Computed values

Crystal	Symmetry	System	Functional	Remark	Result	expt.
BeI2	Ibam	-	HSE06+D3	-	computed minimum direct energy gap 4.76 eV; bandgap calculated with spin–orbit coupling (SOC) 4.25 eV; density 4.55 g/cm3; E<sub>compound</sub> − E<sub>competing</sub> phases 16 meV per atom	density 4.325 g/cm³ (orthorhombic, 298 K)
alpha-lanthanum metaborate	-	-	HSE06	-	computed bandgap 7.40 eV	-
Cu2HgSnTe4	I-4	(102) surface	r²SCAN+rVV10	-	specific surface energy 0.46 J m-2	-
Ruddlesden-Popper dibarium stannate	I4/mmm, No. 139	wavelength: 248, thickness: 2000, diameter: 50, bias: 3, gap: HSE06, bands: semilocal, shift: 0.19	HSE06, with r²SCAN's spin-orbit correction and a shift set by hand	with an input set by hand	computed energy gap of the photodiode's absorbing layer 4.64 eV	-
LiGa7N7H	P3m1	-	HSE06	-	density 5.43 g/cm3; E<sub>compound</sub> − E<sub>competing</sub> phases 57 meV per atom	-
Mg<sub>5</sub>SeS<sub>4</sub>	R3m, No. 160	-	HSE06	-	computed minimum direct energy gap 3.73 eV; bandgap calculated with spin–orbit coupling (SOC) 3.60 eV; density 2.33 g/cm3; E<sub>compound</sub> − E<sub>competing</sub> phases 25 meV per atom	-
CaHgO2	R-3m	-	r²SCAN	-	formation energy -1.92 eV atom⁻¹	-
Be<sub>2</sub>SeS	I-42d, No. 122	temperature: 300, mass of: S, mass: 127.6	Boltzmann equation in r²SCAN, with S's mass set to 127.6	-	orientation-averaged phonon thermal conductivity at 300 K from the Boltzmann transport equation using r²SCAN and a modified mass for one element 56.85 W/(m K); lattice thermal conductivity along the most conductive direction at 300 K (BTE, r2SCAN, atomic mass of one element changed) 60.05 W/(m K); lattice thermal conductivity along the least conductive direction at 300 K (BTE, r2SCAN, one element's atomic mass modified) 55.24 W/(m K); r2SCAN-BTE phonon thermal conductivity anisotropy factor (highest/lowest direction) at 300 K after changing the atomic mass of one element 1.09; isotopically pure average lattice thermal conductivity at 300 K (r2SCAN, BTE, one element's mass changed) 73.18 W/(m K); average frequency-normalised phonon broadening at 300 K from Boltzmann transport in r2SCAN with a modified mass for one element 0.40 %	-
ZnCd<sub>2</sub>MgSb<sub>4</sub>	P2<sub>1</sub>, No. 4	temperature: 600, bands: hse06, carriers: electrons, doping: 19	r²SCAN's bands fitted to HSE06's (with spin-orbit coupling)	-	SOC-included HSE06 gap of the input bands 0.64 eV	-
tetragonal pentamolybdenum trisilicide	I4/mcm, No. 140	-	GGA-PBEsol	-	shear modulus of elasticity 88 GPa; modulus of elasticity in tension 236 GPa	shear modulus 126 GPa (single crystal, average of single-crystal elastic constants), Young's modulus 323 GPa
wurtzite zinc(II) sulfide	P6<sub>3</sub>mc, No. 186	temperature: 300	HSE06	-	lattice thermal conductivity (LTC) along the highest-LTC direction, HSE06-BTE, 300 K 37.40 W/(m K); average lattice thermal conductivity without isotope scattering at 300 K from the Boltzmann transport equation using HSE06 39.43 W/(m K); fraction of the scattering of heat-carrying phonons arising from four-phonon (4ph) processes in an HSE06 Boltzmann transport calculation at 300 K 20.0 %; HSE06 BTE mean free path Λ<sub>50</sub> at 50% thermal conductivity accumulation at 300 K 374.4 nm; κ<sub>lat</sub> (a axis, 300 K, HSE06 BTE) 35.56 W/(m K); HSE06-BTE κ<sub>l</sub> ∥ b at 300 K 35.56 W/(m K)	ZnS (wurtzite, P63mc): thermal conductivity 27 W/(m K) (in the basal plane)
Nb<sub>2</sub>ON<sub>2</sub>F	C2/m, No. 12	-	r²SCAN	-	K<sub>0</sub> 124 GPa	-
tin(II) sulfide	P4<sub>1</sub>2<sub>1</sub>2, No. 92	temperature: 600, bands: hse06, doping: 19	Boltzmann transport at a constant relaxation time (r²SCAN's bands fitted to HSE06's, with spin-orbit coupling)	-	CRTA Seebeck coefficient α at 600 K for 10¹⁹ cm⁻³ electron doping -275 uV/K; electron inertial (conductivity) effective mass at 600 K for n = 10¹⁹ cm⁻³ 0.25 m_0; n-type complexity factor N<sub>v</sub>*K* at 600 K and n = 10¹⁹ cm⁻³ 2.2; (S²σ)_max for electron doping (CRTA, τ = 10 fs, T = 600 K) 15.4 μW/(cm K²); doping-optimised n-type power factor along the most favourable axis at 600 K for a 10 fs scattering time 49.2 μW/(cm K²); n-type PF_best/PF_worst at 600 K and the optimal doping for the best axis 1.3	-
MgAgP	F-43m	-	r²SCAN	-	density 4.77 g/cm3; E<sub>compound</sub> − E<sub>competing</sub> phases 73 meV per atom; cohesion energy 3.06 eV atom⁻¹	-
Mg2SnO4	Cmmm	-	HSE06	-	computed bandgap 4.83 eV	-
Ru<sub>3</sub>CoSb<sub>9</sub>Te<sub>3</sub>	R3, No. 146	-	r²SCAN, from the elastic constants	-	polycrystalline longitudinal sound velocity 4.87 km s⁻¹; polycrystalline shear wave velocity v<sub>s</sub> 2.90 km s⁻¹; Debye temperature (T<sub>D</sub>) derived from the elastic tensor 327 K	-
neodymium aluminum oxide	R-3c, No. 167	-	r²SCAN+rVV10	-	formation energy -3.67 eV atom⁻¹	formation enthalpy -1794.1 kJ/mol (perovskite, 298 K)
SnTi<sub>5</sub>Te<sub>2</sub>	I4/mcm, No. 140	-	r²SCAN+rVV10	the magnetic order is undecided	net magnetic moment μ 0.00 μ_B/atom	-
PtMg<sub>2</sub>H	I4/mcm, No. 140	-	r²SCAN	-	net magnetic moment μ 0.00 μ_B/atom	-
HgRb<sub>2</sub>Ge	C2/m, No. 12	-	r²SCAN+rVV10	-	density 4.77 g/cm3; E<sub>compound</sub> − E<sub>competing</sub> phases 106 meV per atom; cohesion energy 1.76 eV atom⁻¹	-
BiSn<sub>4</sub>	R-3m, No. 166	-	r²SCAN	-	charge-current spin polarization P<sub>j</sub> (majority spin positive) 0.00 %; minimum plasma frequency over all directions 7.80 eV; largest principal value of the plasma frequency tensor 8.12 eV; ρ × λ 9.7 10⁻¹⁶ Ω m²; ρ<sub>0λ</sub> along the optimal transport axis 9.5 10⁻¹⁶ Ω m²; resistivity times electron mean free path along the axis where the product is largest 10.2 10⁻¹⁶ Ω m²	-
CaCoO3	Pnma	(121) surface	r²SCAN	-	specific surface energy 0.83 J m-2	-
CuGeSbTeSe<sub>2</sub>	R3m, No. 160	-	r²SCAN with independent particles and HSE06's gap	-	polarization anisotropy of the absorption onset 0.03 eV; high-frequency dielectric constant ε<sub>∞</sub> in the independent-particle approximation 32.66; photovoltaic efficiency limit for an absorber thickness of 30 nm 12.0 %; linear absorption coefficient at a wavelength of 589 nm 79.92 per μm	-
TiTaVO6	P-421m	-	r²SCAN	-	formation energy -3.08 eV atom⁻¹	-
tantalum(V) oxide	C2, No. 5	-	the Bethe-Salpeter equation for an X-ray absorption spectrum (on r²SCAN's bands)	at one of O's 3 sites	O K-edge XANES first-peak cross section (BSE) 1.33 Mb	-
Zn(NO2)F3	P63/m	-	r²SCAN+rVV10	-	net magnetic moment μ 0.00 μ_B/atom	-
GeNb<sub>2</sub>N<sub>4</sub>	P4<sub>1</sub>2<sub>1</sub>2, No. 92	-	r²SCAN	-	net magnetic moment μ 0.00 μ_B/atom	-
Na<sub>4</sub>CaFe<sub>3</sub>P<sub>4</sub>O<sub>16</sub>	P-1, No. 2	-	r²SCAN+U, with HSE06's ε∞	-	highest Γ-point phonon frequency including LO–TO splitting 1157 cm⁻¹; reciprocal effective permittivity for polarons (1/ε∞ − 1/ε0) 0.275	-
Sc2PdAu3	P4mm	-	r²SCAN	-	K<sub>0</sub> 132 GPa	-
Ir<sub>3</sub>Ca<sub>5</sub>O<sub>12</sub>	P-62m, No. 189	-	r²SCAN	-	formation energy -2.16 eV atom⁻¹	-
RaSiI	I-4, No. 82	-	r²SCAN	-	net magnetic moment μ 0.00 μ_B/atom	-
Ga<sub>8</sub>AuMg<sub>2</sub> (113)	P4/mmm, No. 123	-	r²SCAN	-	specific surface energy 0.52 J m-2	-